Pb2TiSnO6 in Pmm2 was studied in PBE (remark: without LO-TO splitting), where its highest-frequency Γ mode without LO–TO splitting equals 702 1/cm.
Within MACE-MPA-0 (machine-learned potential), CuAlC$_{2}$O$_{6}$ in R$\bar{3}$ (remark: without LO-TO splitting) is found to have a highest-frequency Γ mode without LO–TO splitting of 1355 1/cm.
CoCuIn$_{2}$ in P4/mmm was studied in SevenNet-0 (machine-learned potential) (remark: not the ground state; doubtful: it relaxed to a cell whose proportions differ from the given one's by over 8%; without LO-TO splitting), where its highest-frequency Γ mode without LO–TO splitting equals 175 1/cm.
ordered AlAs$_{0.5}$Sb$_{0.5}$ in R3m ([0001]–[1$\bar{1}$00] shear strain: +3.6%) was studied in PBEsol (remark: without LO-TO splitting), where its highest-frequency Γ mode without LO–TO splitting equals 355 1/cm.
Within PBE, ordered Hf$_{0.5}$Zr$_{0.5}$SiO$_{4}$ in C222 (under uniaxial strain of -0.5% in the [100] direction) (remark: without LO-TO splitting) is found to have a highest-frequency Γ mode without LO–TO splitting of 868 1/cm. As measured, unstrained Hf0.5Zr0.5SiO4 (alloy, I41/amd) has a highest zone-centre phonon of 1014 cm⁻¹ (Raman spectroscopy).
Within PBEsol, MgBeO$_{2}$ in P3m1 (under uniaxial strain of +1% in the [1$\bar{1}$00] direction) (remark: without LO-TO splitting) is found to have a highest-frequency Γ mode without LO–TO splitting of 842 1/cm.
zinc-blende InN (biaxially strained by +3% in the (111) plane, cell otherwise fixed) was studied in GFN1-xTB (tight binding) (remark: without LO-TO splitting), where its highest-frequency Γ mode without LO–TO splitting equals 402 1/cm. In experiments on InN (F-43m), the highest zone-centre phonon is 457 cm⁻¹ (film, Raman scattering).
Within PBE+D3(BJ), ZrS2 in P-3m1 (remark: without LO-TO splitting) is found to have a highest-frequency Γ mode without LO–TO splitting of 324 1/cm. Experiment gives ZrS2 (P-3m1) a highest zone-centre phonon of 335 cm⁻¹ (Raman at room temperature).